Calculated properties

crystal	symmetry	system	lab value	method	remark	result
AgAuO2	Pmmm	-	-	PET-OMAD-S (machine-learned potential)	-	volume 14.8 Å³ per atom
Ti6Zn2C	P4/mmm	-	-	r2SCAN	-	energy of formation -0.37 eV per atom
bismuth niobate	C2/c	(001)-plane biaxial strain: +2%, cell clamped out of plane	unstrained BiNbO4 (Pnna): highest zone-centre phonon = 894 cm⁻¹ (powder, Raman scattering at room temperature)	r2SCAN	without LO-TO splitting	top optical phonon 759 cm⁻¹
In5NP4	Imm2	-	-	GFN1-xTB (tight binding)	-	shear modulus (Hill average) 25.54 GPa; Young's modulus (Hill average) 67.88 GPa; Poisson's ratio (Hill average) 0.329; Vickers hardness (empirical estimate) 3.856 GPa; longitudinal speed of sound in a polycrystal 4.563 km/s; transverse speed of sound in a polycrystal 2.303 km/s
MgAgZn2	P4/mmm	-	-	r2SCAN	-	density 6.749 g/cm³; mean distance to the nearest neighbour 2.789 Å; lattice constant a 3.944 Å; lattice constant c 4.158 Å; mean distance from the Ag site to its 12 nearest neighbours 2.840 Å
Ba2HfZrO6	Fm-3m	at 5 GPa	-	HSE06	-	calculated smallest direct gap 4.984 eV
CrGe2	I4/mmm	-	-	PBEsol	-	elastic constant C13 90.36 GPa; elastic constant C33 304.6 GPa; elastic constant C44 148.7 GPa; Poisson's ratio (Hill average) 0.189; longitudinal speed of sound in a polycrystal 6.398 km/s; transverse speed of sound in a polycrystal 3.964 km/s
Be2HgSSe2	Cmc21	-	-	PET-MAD-S 1.6 (machine-learned potential)	-	energy of formation -0.75 eV per atom
Nb3W	Pm-3n	-	-	r2SCAN	-	density 10.81 g/cm³; mean distance to the nearest neighbour 2.686 Å; lattice constant a 5.218 Å; mean distance from W to its 12 nearest neighbours 2.917 Å; mean distance from Nb to its 12 nearest neighbours 3.005 Å
Lu4Pd3PtBi4	P-43m	-	-	PET-OMat-S (machine-learned potential)	-	bulk modulus 83 GPa
ordered Si0.5Sn0.5	I212121	-	-	LDA	-	volume 25.9 Å³ per atom
copper germanium sulfide	Imm2	-	-	r2SCAN	-	lowest optical phonon at the zone centre (negative if imaginary) 68.52 cm⁻¹